First-principles data

HSE06 gives Cs1 F6 In2 K1 [R3] (+0.8% biaxial strain in the (10-10) plane) a calculated band-gap energy of 4.11 eV.
HSE06+D3(BJ) predicts that FeNb2S6 [Cm] (Cm order with 56% unlike pairs) (remark: doubtful: it includes the strain energy of another functional's geometry) has a formation energy per atom of -0.94 eV atom⁻¹.
r2SCAN+SOC predicts that Sr2IrPt3Al4 [P-4m2] has a DOS within ~0.2 eV of E_F of 0.390 states/eV per atom.
LDA gives Al2 Mg1 Se4 [R-3m] a hole eff. mass (directional harmonic avg.) of 0.662 mₑ.
r²SCAN predicts that Cd1 Hg2 Mg1 Te4 [I-42m] has a hole eff. mass (directional harmonic avg.) of 0.161 mₑ, a Voigt–Reuss–Hill shear modulus of 13.78 GPa, an isotropic Young's modulus in the Voigt–Reuss–Hill (VRH) scheme of 37.04 GPa, an elastic modulus C11 of 50.60 GPa and an elastic modulus C12 of 34.37 GPa.
PBEsol gives Cs1 O2 P1 [P3_121] an elastic modulus C13 of 5.07 GPa, an elastic modulus C33 of 34.87 GPa, an elastic modulus C44 of 7.43 GPa, a Voigt-Reuss-Hill Poisson ratio ν_VRH of 0.244, a longitudinal sound velocity v_l (polycrystalline) of 2.672 km/s and a v_t (polycrystal) of 1.555 km/s.
rev-vdW-DF2 gives B3N2P [Fmm2] a formation energy per atom of -0.57 eV atom⁻¹.
PBEsol gives Ge1 Si5 Ti3 [C2] a DOS within ~0.2 eV of E_F of 0.420 states/eV per atom, a Voigt–Reuss–Hill shear modulus of 120.3 GPa, an isotropic Young's modulus in the Voigt–Reuss–Hill (VRH) scheme of 284.7 GPa, a Voigt-Reuss-Hill Poisson ratio ν_VRH of 0.183, a longitudinal sound velocity v_l (polycrystalline) of 8.149 km/s and a v_t (polycrystal) of 5.076 km/s.
PBEsol gives Mg2 Pb4 Se5 Te1 [P-3m1] a bulk modulus K of 55 GPa.
PBEsol gives Be1 Se2 [Pnnm] (at 6 GPa) a mean atomic volume of 16.0 A^3/atom.
PET-MAD-S 1.6 (machine-learned potential) gives As2 Au4 Ca1 [R-3m] a bulk modulus K of 76 GPa.
HSE06 gives Ni10HgAu [C2/m] (+2.25% shear strain between [010] and [100]) (remark: doubtful: the cells may be in different spin or electronic states, so their differences needn't come from the stated change) a net magnetic moment μ of 0.75 μB/atom.
HSE06 gives C1 Rh1 Y1 [P4_2/mmc] (on the lattice of YCoC) a calculated band-gap energy of 0.00 eV.
r²SCAN gives CsK5P2 [P3m1] a lattice parameter a of 5.720 Å, a lattice constant c of 10.42 Å, a crystal density of 2.195 g/cm³ and an average nearest-neighbor distance of 3.355 Å.
r²SCAN gives Hf7 Te1 [Fm-3m] a formation energy per atom of -0.08 eV atom⁻¹.
HSE06+D3 predicts that C1 O2 [P4_2/mnm] (remark: doubtful: two programs disagree under rVV10) has a mean atomic volume of 15.1 A^3/atom. In the lab, C1 O2 (Pa-3) shows a volume of 14.82 Å³/atom (150 K, diffraction).
r²SCAN predicts that Al1 Bi1 Fe2 O6 [P4/mmm] has a mean atomic volume of 11.0 A^3/atom.
HSE06 gives Co2 Ni3 Pt2 [C2/m] (+2.4% uniaxial strain along [010]) (remark: doubtful: it relaxed to a cell whose proportions differ from the given one's by over 8%) a net magnetic moment μ of 1.08 μB/atom.
mBEEF gives Br5 Rb2 V1 [I4mm] (-1.6% uniaxial strain along [001]) an electron spin polarization in an energy window around E_F of 100 % and a highest spin moment of any atom of 2.065 Bohr magnetons.
LDA predicts that Mg1 Pb4 S3 Se2 [R3m] has a hole eff. mass (directional harmonic avg.) of 0.870 mₑ.
OFR2 predicts that Mo2 Ru3 [I4/mmm] has a DOS within ~0.2 eV of E_F of 1.206 states/eV per atom.
r²SCAN predicts that HfZrPtCo [F-43m] has an elastic modulus C12 of 140.5 GPa, an elastic modulus C44 of 57.91 GPa, a highest spin moment of any atom of 1.659 Bohr magnetons, a Voigt-Reuss-Hill Poisson ratio ν_VRH of 0.370, a longitudinal sound velocity v_l (polycrystalline) of 4.254 km/s and a v_t (polycrystal) of 1.934 km/s.
PBEsol gives Hf5TiRh8In2 [P2/m] (-2.4% biaxial strain in the (100) plane) a DOS within ~0.4 eV of E_F of 0.692 states/eV per atom, an E(ε) − E(0) of 15.39 meV atom⁻¹ and a mean in-plane normal stress in the tension-positive convention of -5.448 GPa.
PET-OMat-S (machine-learned potential) predicts that Ag1 Tl5 [I4/mcm] (remark: without LO-TO splitting) has a highest optical phonon frequency at Γ of 84 1/cm.
LAK predicts that Al7 As4 Sb3 [R3] has a hole eff. mass (directional harmonic avg.) of 0.265 mₑ.
HSE06+D3 predicts that Ga1 In1 S1 Te1 [Cm] (Cm order with 50% unlike pairs) has a mean atomic volume of 29.1 A^3/atom.
MS1 predicts that C7 Si2 Sn7 [P3m1] has a calculated band-gap energy of 0.00 eV.
r²SCAN gives Ge1 S3 Sn2 [C2/c] a formation energy per atom of -0.30 eV atom⁻¹.
r²SCAN gives Mn3 Mo1 S4 [P-43m] (remark: doubtful) a DOS within ~0.2 eV of E_F of 0.549 states/eV per atom, an electron spin polarization in an energy window around E_F of -100 % and a highest spin moment of any atom of 3.985 Bohr magnetons.
vdW-DF2 gives Co2 Fe1 Mn1 Ni1 [Fmm2] (-1.2% biaxial strain in the (001) plane) a net magnetic moment μ of 1.31 μB/atom.
M06-2X predicts that Ag4 Al1 Ga3 Te8 [P1] has a calculated band-gap energy of 4.09 eV.
MACE-MPA-0 (machine-learned potential) predicts that Mn2Fe5Pd3 [P2/m] has a formation energy per atom of 0.06 eV atom⁻¹.